With PBEsol, we obtain for WCo4Al3 (I4/mmm) a speed of sound (shear waves, polycrystal) of 3.517 km s⁻¹ and a ΘD (elastic) of 511.0 K.

Calculations on Ta2Li (P21/m) (at 10 GPa) with HSE06 yield a N(E) within ~0.2 eV of EF of 0.660 states/eV per atom.

Calculations on Cu2SnS3 (dicopper tin trisulfide) (Imm2) (+2% biaxial strain in the (001) plane) with PBEsol (remark: without LO-TO splitting) yield a highest optical phonon frequency at Γ of 333 cm⁻¹.

Calculations on ScCuOS (P4/nmm) with SCAN+rVV10 (remark: doubtful) yield an electron effective mass m* of 1.50 m_0.

With PBEsol, we obtain for InTa3B8 (P6/mmm) a N(E) within ~0.4 eV of EF of 0.247 states/eV per atom, a G_VRH of 112.9 GPa, an E_Hill of 278.1 GPa, an elastic modulus C11 of 543.5 GPa, an elastic modulus C12 of 69.31 GPa and an elastic modulus C13 of 66.89 GPa.

Calculations on L12 Pt3Ti (Pm-3m) with PBEsol yield a mean atomic volume of 14.8 Å³ per atom. Measurements on it find a volume of 14.80 Å³/atom (diffraction).

With PET-OMAD-S (machine-learned potential), we obtain for CuGe4S2Se3 (R3m) a lowest optical phonon frequency at Γ (imaginary shown as negative) of 34.61 cm⁻¹.

Calculations on CuSc2AsS2 (I-4m2) with N12 (remark: without LO-TO splitting) yield a highest optical phonon frequency at Γ of 353 cm⁻¹.

With OFR2, we obtain for CoNiCu (I4mm) a N(E) within ~0.2 eV of EF of 0.823 states/eV per atom, an average band velocity magnitude at EF of 3.431 10⁵ m/s, a spin polarisation of the electronic states near the Fermi level of -63.52 % and a highest spin moment of any atom of 1.720 μB.

With r2SCAN, we obtain for HfNbW2N4 (P3m1) a mean atomic volume of 10.6 Å³ per atom.

With r2SCAN, we obtain for CsK3Au2Sb2 (Pm) (remark: doubtful) a reciprocal of the direction-averaged inverse hole effective mass of 2.283 m_0.

Calculations on Hf2AuC (R3m) with r²SCAN+SOC yield a calculated band-gap energy of 0.00 eV.

Calculations on rhombohedral Al4C3 (R-3m) (-1.5% uniaxial strain along [1-100]) with HSE06 yield a calculated band-gap energy of 1.98 eV. Experiment gives unstrained Al4C3 (R-3m) a band gap of 2.0 eV (approximate value).

With r²SCAN+SOC, we obtain for LuZr3 (P-6m2) a mean atomic volume of 24.5 Å³ per atom.

Calculations on MoCo3 (Pmmn) with optPBE-vdW yield a mean atomic volume of 11.7 Å³ per atom. In experiments on MoCo3 (P63/mmc), the volume is 11.69 Å³/atom (diffraction).

With PBEsol+D3(BJ), we obtain for SrCaMgSe3 (C2/c) a formation energy from the elements of -1.90 eV per atom.